First-principles data

Compound, Space group, Theory, Remark, Result, expt.
Ga3N2As, #156, hybrid DFT (HSE06), -, DOS within ~0.2 eV of EF 0.066 states/eV per atom, -
chalcostibite-type copper antimony diselenide, -, DFT (PBEsol), without LO-TO splitting, highest Γ-point phonon frequency 222 cm⁻¹, "CuSbSe2 (Pnma): highest zone-centre phonon = 223.1 cm⁻¹ (film, far-infrared FTIR)"
NaLiS, #129, WC, -, effective mass of electrons 0.31 mₑ, -
InAl3AsSb3, #160, DFT (r2SCAN), -, lattice parameter a 4.345 Å; lattice constant c 42.72 Å; density ρ 4.536 g/cm3; avg. NN distance rNN 2.618 Å, -
Cd5MgS4Se2, #25, DFT (PBEsol), -, lowest zone-center optical phonon frequency (negative if imaginary) 31.50 cm⁻¹, -
SrZrBi2O8, #12, r²SCAN+D3(BJ)-ATM, doubtful, "orientationally averaged electronic relative permittivity εr,∞ 5.396; directionally averaged long-wavelength refractive index 2.323", -
K2Ag2ThS4, #12, PET-OMat-S (machine-learned potential), -, average volume per atom 26 Å^3/atom, -
CaZr2Ir2, #139, mBEEF, -, formation enthalpy -0.7 eV per atom, -